Simulation summary

1. CoNi2Zn (P4mm): DFT-HSE06 (remark: doubtful) cell volume per atom 12.2 Å³/atom
2. Cu3AsS4 (Pc): PET-OMAD-S (machine-learned potential) cell volume per atom 17.8 Å³/atom; vs observed: Cu3AsS4 (Pmn21): volume 18.37 Å³/atom (diffraction)
3. Mg₂SeS (P-4m2), -2% [100] uniaxial strain: DFT-PBEsol cell volume per atom 24.1 Å³/atom
4. Zn₈AlGa (C2/m): r²SCAN+D4 cell volume per atom 14.6 Å³/atom
5. In₄NPAs₂ (P3m1), under 1 GPa: GFN1-xTB (tight binding) cell volume per atom 24.2 Å³/atom
6. Mg₂CdS₂Te (P3m1): DFT-PBEsol cell volume per atom 20.7 Å³/atom
7. VCoGe₂ (P4/nmm), under biaxial strain of +0.5% in the (001) plane: SevenNet-l3i5 (machine-learned potential) cell volume per atom 14.2 Å³/atom
8. Ca₄SnTe₅ (I4/mmm), under 3 GPa: DFT-PBEsol cell volume per atom 29.4 Å³/atom
9. Rh3Pt (I4/mmm): DFT-PBEsol cell volume per atom 13.9 Å³/atom
10. CTe₂ (Pbcn), under 1 GPa: DFT (LDA) cell volume per atom 28.3 Å³/atom
11. C₉F₅N (P-1): HSE06+D3 cell volume per atom 13.6 Å³/atom
12. PuAl3 (Pm-3m): DFT-PBEsol cell volume per atom 18.6 Å³/atom
13. NiRhAl₂ (Fm-3m): GAM cell volume per atom 12.9 Å³/atom
14. Ag₂Au₆BiSb (C2): DFT-PBEsol cell volume per atom 18.8 Å³/atom
15. MoW₂C (Cmcm): DFT-r2SCAN cell volume per atom 13.0 Å³/atom
16. Ta2Mo8AlNi (P-1): r²SCAN+rVV10 cell volume per atom 15.5 Å³/atom